Ca6MgCd3Ga2 (I4mm) was studied in GGA-PBEsol, where its wavenumber of the lowest-lying optical phonon at the Brillouin zone centre (negative if imaginary) equals 47.31 cm⁻¹.

Within r2SCAN meta-GGA, CaHOF (#160) (+1.6% biaxial strain in the (0001) plane, other dimensions held) is found to have a wavenumber of the lowest-lying optical phonon at the Brillouin zone centre (negative if imaginary) of 233.7 cm⁻¹, an average electronic part of the relative permittivity of 2.151, a directionally averaged long-wavelength refractive index of 1.466 and an optical birefringence (extraordinary minus ordinary) of -0.059.

Within PET-OMat-S+D3(BJ) (machine-learned potential), Cs2AgAuTe2 (#187) (-0.5% uniaxial strain along [0001]) is found to have an average volume per atom of 36.3 Å3/atom.

RbAg3Te2 (#164) was studied in r2SCAN+rVV10, where its average volume per atom equals 34.6 Å3/atom. Experimentally, RbAg3Te2 (C2/m) has a volume of 28.47 Å³/atom (diffraction).

PbGeSi (P-1) was studied in r2SCAN meta-GGA, where its lattice parameter along the a axis equals 4.183 Å, its lattice parameter b equals 6.105 Å, its c-axis lattice parameter equals 7.324 Å, its density equals 6.298 g cm⁻³, its average nearest-neighbor distance equals 2.503 Å and its mean separation ⟨d⟩ between lead and its 4 closest neighbors equals 2.766 Å.

CdAl4P4Te (#160) (-1% uniaxial strain along [11-20]) was studied in r2SCAN meta-GGA, where its lattice parameter along the a axis equals 3.962 Å, its c-axis lattice parameter equals 50.35 Å, its density equals 3.457 g cm⁻³, its average nearest-neighbor distance equals 2.419 Å, its shortest P–neighbor distance in the first coordination shell equals 2.384 Å and its distance from P to its farthest first-shell neighbor equals 2.484 Å.

AgSn2 (#194) was studied in HSEsol, where its average volume per atom equals 23.1 Å3/atom.

Be2Cd2Se3S (Cm) was studied in r2SCAN+D3(BJ), where its average volume per atom equals 21.1 Å3/atom.

Within r2SCAN meta-GGA, Ga2Al3As3Sb2 (Imm2) is found to have an electron band mass of 0.13 m_0.

Within GGA-PBEsol, Sc2In3AlN6 (#12) is found to have an average volume per atom of 11.4 Å3/atom.

Zr2RhHg (#123) was studied in r2SCAN meta-GGA (remark: doubtful: it relaxed to a cell whose proportions differ from the given one's by over 8%; without LO-TO splitting), where its highest-frequency Γ mode without LO–TO splitting equals 204 cm⁻¹.

CdP2O6 (#162) was studied in HSE06+BSE, where its refractive index n at 589 nm with electron-hole interaction equals 1.906.